DFT results

PBE run on ZrSiS (zirconium silicon sulfide) (P4/nmm, no. 129), (001) biaxial strain, ε = +1.2% (remark: without LO-TO splitting) finished: highest zone-center phonon = 338 cm-1 [measured: unstrained ZrSiS (tetragonal PbFCl-type, P4/nmm): highest zone-centre phonon 347 cm⁻¹ (single crystal, 300 K, Raman spectroscopy)]
PBEsol run on NbYC2 (R-3m, no. 166) finished: lattice constant a = 3.276 Å, lattice constant c = 16.63 Å, density = 6.634 g/cm³, mean distance to the nearest neighbour = 2.298 Å
LDA run on SnVS2Se2 (P3m1, no. 156), (0001) biaxial strain, ε = +0.8% finished: density of states within about 0.2 eV of the Fermi level = 0.450 states/eV per atom, spin polarisation near the Fermi level = 84.11 %, largest spin moment on one atom = 1.441 μB
PBE run on VN (vanadium mononitride) (Fm-3m, no. 225), in the unit cell of NbN finished: density of states within about 0.2 eV of the Fermi level = 1.289 states/eV per atom, spin polarisation near the Fermi level = 57.60 %, largest spin moment on one atom = 1.106 μB
PBE0 run on HfSnSSe3 (P3m1, no. 156) finished: calculated band gap = 1.87 eV
PET-MAD-S 1.6 (machine-learned potential) run on B2CS (R3m, no. 160), under biaxial strain of +2.4% in the (11-20) plane, other dimensions fixed finished: energy relative to the unstrained cell = 13.30 meV/atom, mean in-plane stress, positive in tension = 9.131 GPa
PBEsol run on rutile-type zirconium oxide, (001) biaxial strain, ε = +3.6% finished: lattice constant a = 5.028 Å, lattice constant c = 3.177 Å, density = 5.095 g/cm³, mean distance to the nearest neighbour = 2.104 Å, shortest distance from O to its first shell of neighbours = 2.104 Å, longest distance from O to its first shell of neighbours = 2.176 Å [measured: unstrained ZrO2 (phase not stated): density 5.89 g/cm³]
r2SCAN run on Ga13Ge2 (R-3m, no. 166) finished: density = 5.001 g/cm³, mean distance to the nearest neighbour = 2.420 Å, lattice constant a = 8.315 Å, lattice constant c = 17.49 Å, mean distance from the Ga site to its first shell of neighbours = 2.590 Å